First-principles data

ordered ZrIn0.5Al0.25Ga0.25 [Cmmm, orthorhombic], +1% (001) biaxial strain / HSE06 / V/N: 20.7 Å³/atom
S2 Se2 Sn1 Zr1 [P-4, tetragonal], under biaxial strain of +2.4% in the (110) plane, other dimensions fixed / vdW-DF-C09 (remark: doubtful: it relaxed to a cell whose proportions differ from the given one's by over 8%) / energy difference ΔE with respect to the unstrained lattice: 5.598 meV per atom / mean biaxial stress (tension positive): 1.270 GPa
B1 Cu2 Rh4 Sc2 [I4/mmm, tetragonal] / GGA-PBEsol / V/N: 13.4 Å³/atom
ordered Mg1.5Cd0.5Hf2Au3 [Pm, monoclinic] / r²SCAN / calculated band-gap energy: 0.00 eV
C6H10Cl4N4Pt [P-1] / r²SCAN+D3(BJ) / electron effective mass: 2.61 m_e
Fe1 Ni1 Pd1 V1 [P2/m, monoclinic], lattice parameters set to MnFePdNi values / PBEsol+SOC / calculated band-gap energy: 0.00 eV
Sb2 Se2 Te1 [R-3m, rhombohedral], +1% uniaxial deformation along [0001] / HSE06+D3 / unit-cell edge length a: 4.084 Å / lattice parameter c: 30.00 Å / crystal density: 6.083 g cm⁻³ / average distance from each atom to its closest neighbor: 2.856 Å / shortest Te nearest-neighbour distance: 3.128 Å / longest Te bond length in the first coordination shell: 3.128 Å; vs expt.: unstrained Sb2 Se2 Te1 (hexagonal, R-3m): a = 4.12, c = 29.5 Å (single crystal, approximate, end of single-phase solid solution range)
ordered Fe3Sn0.5Si0.5 [P4/mmm, tetragonal], non-spin-polarized / PBEsol+SOC / DOS near EF (about ±0.2 eV): 1.992 states/eV per atom / relative energy vs. the run started from ferromagnetic order: 213.9 meV per Fe atom
Mn2Pd3Ag4Au2 [C2/m], no spin / HSE06 (remark: doubtful: it relaxed to a cell whose proportions differ from the given one's by over 8%) / calculated band-gap energy: 0.00 eV
Pd4 Ru1 Ta1 [F-43m, cubic], lattice parameters set to TaRuNi4 values / PBEsol+DMFT / long-time d-shell moment in the paramagnet (maximum over sites): 0.372 Bohr magnetons / highest instantaneous on-site magnetic moment of the d electrons: 1.498 Bohr magnetons / quasiparticle mass enhancement 1/Z: 1.309
C6H4Br2O2Se [Pc, monoclinic] / rVV10 (remark: without LO-TO splitting) / maximum zone-center phonon frequency (no LO-TO splitting): 3053 1/cm
Cu2HgSnSTe3 [Cm] / PET-OMAD-S (machine-learned potential) / enthalpy of formation: -0.15 eV/atom
Cd1 S1 Sn1 [P21/m, monoclinic] / HISS+SOC / calculated band-gap energy: 0.00 eV
Ag1 Cu1 Ir2 Ni12 [Cmmm, orthorhombic] / r²SCAN / V/N: 11.6 Å³/atom
B1 Rh3 Ta1 [Pm-3m, cubic], lattice parameters set to HfRh3B values / r²SCAN / average distance from each atom to its closest neighbor: 2.217 Å / ⟨d⟩ from the Ta site to its 12 NNs: 2.896 Å
BaY2Hg4 [Immm] / r²SCAN / calculated band-gap energy: 0.00 eV
Au6 Nb1 Ni1 [P4/mmm, tetragonal] / r²SCAN / crystal density: 16.49 g cm⁻³ / average distance from each atom to its closest neighbor: 2.843 Å / ⟨d⟩ from the Nb site to its 12 NNs: 2.901 Å
ordered Mg0.25Hg0.25Zn0.25Cd0.25S [Cm, monoclinic] / PBEsol+D3(BJ) / direction-averaged hole mass mh (harmonic mean): 0.314 m_e
Co1 Fe1 [C2/m, monoclinic] / SevenNet-0 (machine-learned potential) / enthalpy of formation: -0.08 eV/atom
Pd2PtC2 [C2], -1.5% biaxial strain in the (010) plane / HSE06 / DOS near EF (about ±0.2 eV): 0.296 states/eV per atom / energy difference ΔE with respect to the unstrained lattice: 3.159 meV per atom / mean biaxial stress (tension positive): -2.936 GPa
Co8 Mo1 V1 [P4/m, tetragonal] / SevenNet-0 (machine-learned potential) / bulk modulus B: 229 GPa
As1 Pd2 [Cmc21, orthorhombic] / PET-MAD-S 1.6 (machine-learned potential) / V/N: 15.6 Å³/atom; vs expt.: volume = 14.98 Å³/atom (diffraction)
Ag1 Al1 Cd2 Se4 [Cm, monoclinic] / r²SCAN (remark: doubtful) / direction-averaged hole mass mh (harmonic mean): 0.395 m_e
Nb1 Pt1 Sn2 Te8 [P2/m, monoclinic] / rev-vdW-DF2 / enthalpy of formation: -0.20 eV/atom